NaInSeTe (Cc, monoclinic), neutral Te vacancy defect, 32-atom cell / r2SCAN / computed largest spacing between adjacent energy levels near the Fermi level 1.834 eV / computed HOMO-LUMO gap 1.834 eV
strontium tin oxide (Imma, orthorhombic), Ca atom occupying a Sr lattice site, 1 in 6 / r2SCAN / computed largest spacing between adjacent energy levels near the Fermi level 2.624 eV / computed HOMO-LUMO gap 2.624 eV; vs expt.: undoped SrSnO3 (Pnma): band gap = 4.0 eV (approximate value)
titanium trisulphide (P2_1/m, monoclinic), Co atom occupying a Ti lattice site, 12.5% Co / HISS (remark: doubtful: the run may have ended in a false, metastable or unconverged electronic or spin state) / computed largest spacing between adjacent energy levels near the Fermi level 1.316 eV / highest spin magnetic moment among all atomic sites 0.319 Bohr magnetons; vs expt.: undoped TiS3 (P21/m): band gap = 1.0 eV
B20 ruthenium monosilicide, Co atom occupying a Si lattice site, 1 in 16 / MN12-SX / computed largest spacing between adjacent energy levels near the Fermi level 0.238 eV / computed HOMO-LUMO gap 0.238 eV / cell spin magnetic moment 5 Bohr magnetons / highest spin magnetic moment among all atomic sites 2.581 Bohr magnetons; vs expt.: undoped RuSi (P213): band gap = 0.31 eV (activated resistivity)
half-Heusler TaCoSn (F-43m, cubic), P atom occupying a Sn lattice site, 1 in 8 / r2SCAN (remark: doubtful: the moment doesn't fit the electron count, so bands are partly filled on this k-mesh) / computed largest spacing between adjacent energy levels near the Fermi level 0.953 eV / computed HOMO-LUMO gap 0.000 eV
SrY2F8 (C2, monoclinic) / HSE06 / computed largest spacing between adjacent energy levels near the Fermi level 8.891 eV / computed HOMO-LUMO gap 8.891 eV
AgAlSiSe4 (I-4, tetragonal), Hg atom occupying an Ag lattice site, 1 in 5 / HSE06 / computed largest spacing between adjacent energy levels near the Fermi level 1.840 eV / computed HOMO-LUMO gap 0.000 eV
In3Ga3Al2P8 (Pmm2, orthorhombic) / RS-DDH / computed largest spacing between adjacent energy levels near the Fermi level 2.030 eV / computed HOMO-LUMO gap 2.030 eV
MgZn2Te3 (Cmc2_1, orthorhombic), neutral Te vacancy defect (site 3 of 3), 24-atom cell / DD-r²SCANH / computed largest spacing between adjacent energy levels near the Fermi level 2.044 eV / computed HOMO-LUMO gap 2.044 eV
GaAl3B2P6 (C2, monoclinic), neutral Al vacancy defect (site 1 of 3), 36-atom cell / r²SCAN+SOC / computed largest spacing between adjacent energy levels near the Fermi level 0.380 eV / computed HOMO-LUMO gap 0.000 eV
cinnabar-type mercury(II) selenide (P3_221, trigonal), S atom occupying a Se lattice site, 1 in 12 / HSE06+D3 / computed largest spacing between adjacent energy levels near the Fermi level 1.657 eV / computed HOMO-LUMO gap 1.657 eV; vs expt.: undoped HgSe (F-43m): band gap = 0.0 eV (zero-gap material)
Mg2Cd3Se5 (I-4m2) / DD-PBE0 / computed largest spacing between adjacent energy levels near the Fermi level 2.493 eV / computed HOMO-LUMO gap 2.493 eV
Ag2ZnSiO4 (Pc, monoclinic), As atom occupying a Si lattice site, 1 in 4 / HSE06 / computed largest spacing between adjacent energy levels near the Fermi level 1.851 eV / computed HOMO-LUMO gap 0.000 eV
stannite copper cadmium tin sulphide / r2SCAN / computed largest spacing between adjacent energy levels near the Fermi level 0.451 eV / computed HOMO-LUMO gap 0.313 eV; vs expt.: band gap = 1.38 eV
CaMgTi2O6 (R3, rhombohedral), neutral O vacancy defect (4-fold site), 40-atom cell / DD-RSH-CAM / computed largest spacing between adjacent energy levels near the Fermi level 3.828 eV / computed HOMO-LUMO gap 2.900 eV
Cs4HgP2 (R-3m, rhombohedral), neutral P on the Hg site, 28-atom cell / DD-RSH-CAM / computed largest spacing between adjacent energy levels near the Fermi level 1.383 eV / computed HOMO-LUMO gap 1.383 eV / cell spin magnetic moment 1 Bohr magnetons / highest spin magnetic moment among all atomic sites 0.183 Bohr magnetons